Simulation summary

Compound & Symmetry & measured & Method & Largest atomic moment [μB] & Magnetisation [T] & Lead of parallel spins over the best other order [meV per magnetic atom] \\
\hline
La2CoMnO6 & P21/c & saturation moment per atom 0.568 μB (powder, 5 K, vibrating-sample magnetometry at 5 T) & r2SCAN+U & 2.76 & 0.59 & 11 \\